Calculated properties

Compound, Space group, Theory, Cell volume per atom [Å³/atom], observed
LiCrN₂, Pna2₁, r²SCAN, 10.9, -
Pd₂AgZn₂, P4/mbm, r²SCAN, 15.1, -
YSc₃Cu₄, P4/mmm, r²SCAN, 17.9, -
K₂ZnTiSe₄, I4̄, r2SCAN+rVV10, 29.1, -
Ca₆Ir₇Al₁₆, Fm3̄m, r²SCAN, 17.3, -
Sc₂Ru₅B₄, Pbam, r²SCAN, 11.5, -
FePt₃Cu₂, Cmmm, r²SCAN, 13.6, -
LaPt₂In, P6₃/mmc, r²SCAN, 22.0, -
NaEuPO₄, Cmcm, r²SCAN, 14.0, -
C₅H₇N₃OS₂, P1̄, r2SCAN+rVV10, 10.2, "volume 10.95 Å³/atom (293 K, diffraction)"
GaCr2O6, P42/mnm, r2SCAN+U, 9.6, -
La₂Pt₆Si, C2/m, r²SCAN, 18.8, -
La₇Pt₅, C2/m, r²SCAN, 29.7, -
LuInF6, Fm-3m, r²SCAN, 18.5, -
Sc₄SnN₂S, P6̄m2, r²SCAN, 15.7, -
Na₂PdSiP₂, Ibam, r²SCAN, 18.1, -